compound	space group	system	method	remark	result	experimental value
tetragonal Cu2 Sb2 Sr1	P4/nmm	V_Cu⁰ (5-fold site), supercell size: 30 atoms	DFT-PBEsol	-	density of states within about 0.4 eV of the Fermi energy 0.324 states/eV per atom	-
Nb1 S2 Te2 W1	-	nanosheet	DFT-PBEsol	doubtful	density of states within about 0.4 eV of the Fermi energy 0.513 states/eV per atom	-
MnSeO3	Pnma	(100) surface, 9.0 Å film	DFT-r2SCAN	not the ground state	EA 3.85 eV	-
diamond-cubic Ge	Fd-3m	(001) surface, 11.5 Å film, hydrogen-capped	DFT-HSE06	-	calculated bandgap 1.52 eV	-
monoclinic Ir1 O8 Ru3	P2/m	-	BLYP	doubtful: it includes the strain energy of another functional's geometry	E_form -1.09 eV atom⁻¹	-
LaCo3Ni2	Cmmm	-	DFT-PBEsol	-	volume 13.7 A^3/atom	-
FeB-type lanthanum monosilicide	-	-	PBE+D3	-	volume 25.3 A^3/atom	volume 25.16 Å³/atom (diffraction)
cubic Au1 Ga1 Li2	F-43m	-	DFT-r2SCAN	-	density of states within about 0.4 eV of the Fermi energy 0.290 states/eV per atom	-
monoclinic ordered InAs0.8Sb0.2	Cm	Sb_i⁰, pure-element reservoirs, 30-atom supercell	WC	doubtful: it includes the strain energy of another functional's geometry	energy of formation 2.54 eV	-
tetragonal Li6 S8 Si1 W1	P-42m	-	PBE+rVV10L	doubtful: the average over energy may be far from the value at the Fermi level itself, and can even change the other way	density of states within about 0.4 eV of the Fermi energy 0.487 states/eV per atom	-
orthorhombic Hf2 Nb1 Si8 Ti5	Pmm2	Na_Hf (site 1 of 2), 1/4 substitution	DFT (LDA)	-	density of states within about 0.4 eV of the Fermi energy 0.604 states/eV per atom	-
L10 NiFe	P4/mmm	(110) surface, 5.2 Å film	PET-OMat-S (machine-learned potential)	-	E_surf 2.49 J m-2	-